First-principles data

zinc blende aluminum nitride by an optimally tuned hybrid -> theoretical electronic band gap 5.37 eV [lab value: band gap 5.34 eV (zincblende)]
tetragonal Cd1 Cr1 Te2 (space group I-42d, no. 122) by HSE06 -> theoretical electronic band gap 0.00 eV
rhombohedral Be2 C4 Ti3 (space group R-3m, no. 166) by r2SCAN -> theoretical electronic band gap 0.00 eV
MgGeTe2 (space group R-3m) by HSE06 -> theoretical electronic band gap 0.63 eV
tetragonal Hf1 Sb2 Ti5 (space group P-4m2, no. 115) by r2SCAN -> theoretical electronic band gap 0.00 eV
monoclinic As2 Bi2 Cs5 In2 Rb1 (space group C2/m, no. 12) by HSE06 -> theoretical electronic band gap 1.10 eV
BPH6 (space group Pmn21) by HSE06 -> theoretical electronic band gap 7.30 eV
trigonal Br2 Ca6 I1 N3 (space group P-3m1, no. 164) by HSE06 -> theoretical electronic band gap 3.40 eV
AgPtAuO4 (space group P2/m) by r2SCAN -> theoretical electronic band gap 0.00 eV
hexagonal CaB<sub>2</sub>O<sub>4</sub> (calcium metaborate) (space group P6/mcc, no. 192) by an optimally tuned hybrid -> theoretical electronic band gap 9.13 eV
trigonal Se7 W2 (space group P3, no. 143) by DD-r2SCANH with spin-orbit coupling -> theoretical electronic band gap 1.64 eV
orthorhombic Ag2 Au1 Na3 S3 (space group Cmcm, no. 63) by r2SCAN -> theoretical electronic band gap 2.03 eV
tetragonal Hg2 P2 Se1 Sn1 (space group I-4m2, no. 119) by HSE06 -> theoretical electronic band gap 0.00 eV
tetragonal Be6 O8 Si1 (space group P-42m, no. 111) by r2SCAN -> theoretical electronic band gap 7.50 eV
NaCaSnBrCl4 (space group Cm) by DD-RSH-CAM with spin-orbit coupling -> theoretical electronic band gap 3.56 eV
orthorhombic LiInO<sub>2</sub> (lithium indium oxide) (space group Pna2<sub>1</sub>, no. 33) by HSE06 -> theoretical electronic band gap 3.19 eV [lab value: LiInO2 (tetragonal, I41/amd): band gap 4.0 eV (powder, UV-vis diffuse reflectance)]
orthorhombic Cd5 Nb4 Ta1 (space group Amm2, no. 38) by r2SCAN -> theoretical electronic band gap 0.00 eV
hexagonal As3 Ca3 Y2 (space group P6<sub>3</sub>/mcm, no. 193) by r2SCAN -> theoretical electronic band gap 0.00 eV
rhombohedral InF<sub>3</sub> (indium fluoride) (space group R-3c, no. 167) by r2SCAN+rVV10 -> theoretical electronic band gap 5.11 eV [lab value: band gap 8.2 eV]
monoclinic Bi1 I4 Li1 (space group P2/m, no. 10) by HSE06 -> theoretical electronic band gap 2.46 eV
orthorhombic K1 Si1 Te4 Tl1 Zn1 (space group I222, no. 23) by HSE06 -> theoretical electronic band gap 2.10 eV
orthorhombic Cl6 K2 Th1 (space group Pbcn, no. 60) by HSE06 -> theoretical electronic band gap 5.33 eV
monoclinic N1 Nb1 O3 Ti1 (space group P2<sub>1</sub>, no. 4) by DD-RSH-CAM with spin-orbit coupling -> theoretical electronic band gap 3.44 eV
rhombohedral Bi3 Li5 Mg1 Sr1 (space group R3m, no. 160) by HSE06+D3 -> theoretical electronic band gap 0.92 eV